Simulation summary

compound	symmetry	system	functional	remark	result	lab value
AcOI2	C2/m	-	r2SCAN+rVV10	-	formation enthalpy -2.3 eV/atom	-
U3ZrN4	#221	-	DFT-r2SCAN	-	formation enthalpy -1.6 eV/atom	-
Ba2YbBiO6	#148	-	DFT-r2SCAN	the magnetic order is undecided	magnetic moment 0.0 Bohr magnetons per atom	-
Mn2I3F	#5	-	r2SCAN+U+rVV10	-	maximum altermagnetic spin splitting 0.37 eV; mean altermagnetic band splitting 0.061 eV; E(lowest non-altermagnetic order) − E(lowest altermagnetic order) 5.0 meV per magnetic atom	-
Hf2ON2	#164	-	DFT-HSE06	-	calculated smallest direct band-gap energy Eg,dir 3.09 eV	-
Ca4Sb3	#220	nonmagnetic calculation	r2SCAN+rVV10	-	theoretical density 4.17 g/cc; cohesive energy 3.65 eV/atom; density of states at the Fermi energy 0.739 per eV per atom	-
CuVS3	#62	-	DFT-r2SCAN	-	theoretical density 3.88 g/cc; E_compound − E_competing phases 81 meV per atom; cohesive energy 4.21 eV/atom	-
Ti3Ta3Si2B	P-62m	no spin	DFT-r2SCAN	-	shear modulus 99 GPa; modulus of elasticity in tension 252 GPa	-
Rb2TlBiS3	#2	-	r2SCAN+rVV10	-	cell volume per atom 32 Å³/atom	-
RbCoO2	Pca21	-	r2SCAN+U	-	calculated band gap Eg 1.9 eV	-
BaZnGa	P63/mmc	no spin	DFT-r2SCAN	-	calculated band gap Eg 0.0 eV	-
double perovskite Ba2YbRuO6	-	-	DFT-r2SCAN	-	magnetic moment 0.0 Bohr magnetons per atom	-
Bi3O3(OH)S	#12	-	DFT-HSE06	-	calculated smallest direct band-gap energy Eg,dir 2.30 eV	-
NbTe2Br6	#2	-	r2SCAN+rVV10	-	calculated band gap Eg 0.8 eV	-
NaYPt	#216	-	DFT-PBE	-	theoretical density 6.66 g/cc; E_compound − E_competing phases 309 meV per atom; cohesive energy 4.13 eV/atom; density of states at the Fermi energy 0.30 per eV per atom	-
LiMn2O4	Imma	-	r2SCAN+U	the magnetic order is undecided	magnetisation μ0M 0.50 T; magnetic energy difference ΔE = E_other − EFM (lowest-energy other order) -8 meV per magnetic atom	-
KZnAs	P63/mmc	-	optB86b-vdW	-	theoretical density 3.81 g/cc; E_compound − E_competing phases -96 meV per atom	-
CsLaHf2O6	#65	-	DFT-HSE06	-	calculated smallest direct band-gap energy Eg,dir 5.16 eV	-
In2ZrBr6	#128	-	DFT-r2SCAN	-	formation enthalpy -1.3 eV/atom	-
ThMn2Be2	#139	-	DFT-r2SCAN	-	formation enthalpy 0.0 eV/atom	-
Ca2MnFe2O8	#5	-	r2SCAN+U	-	formation enthalpy -2.1 eV/atom	-
Rb4V2O7	#12	-	DFT-HSE06	-	calculated smallest direct band-gap energy Eg,dir 5.27 eV	-
Mo2Al3Si	#5	-	DFT-r2SCAN	-	cell volume per atom 15 Å³/atom	-
NaBiCo2O6	#146	-	DFT-r2SCAN	-	formation enthalpy -1.2 eV/atom	-
CsFe2O4	#8	-	r2SCAN+U	-	cell volume per atom 18 Å³/atom	-
BiInS3	Pnma	-	rev-vdW-DF2	-	calculated smallest direct band-gap energy Eg,dir 1.58 eV	BiInS3 (Pnma): band gap 1.3 eV (film, 500 nm, optical absorption)
MgReH9	#146	-	r2SCAN with spin-orbit coupling	-	r2SCAN spin splitting at the valence band maximum 48 meV; Rashba spin-orbit coupling strength at the top of the valence band in r2SCAN 0.24 eV Å; uniaxial share of the spin texture around the valence band maximum, calculated with r2SCAN 100 %; CB-edge spin splitting Δc from r2SCAN 0.000 meV; Rashba parameter at the conduction band minimum (r2SCAN) 0.03 eV Å	-
Cs2GeIF5	P-6	-	r2SCANh	-	calculated smallest direct band-gap energy Eg,dir 4.12 eV; theoretical density 3.73 g/cc; E_compound − E_competing phases 70 meV per atom	-
TmCuAu6	#225	-	DFT-r2SCAN	-	formation enthalpy -0.3 eV/atom	-
KUCu2P2	#164	-	DFT-PBE	-	cell volume per atom 20 Å³/atom	-
LiBO2	#33	-	a fit to the RPA's screening (on r2SCAN's bands)	-	screening wavenumber 1.54 Å⁻¹	-
SrSiO3	Pnma	-	DFT-r2SCAN	-	formation enthalpy -3.2 eV/atom	SrSiO3 (C2/c): formation enthalpy -1633.9 kJ/mol (298 K)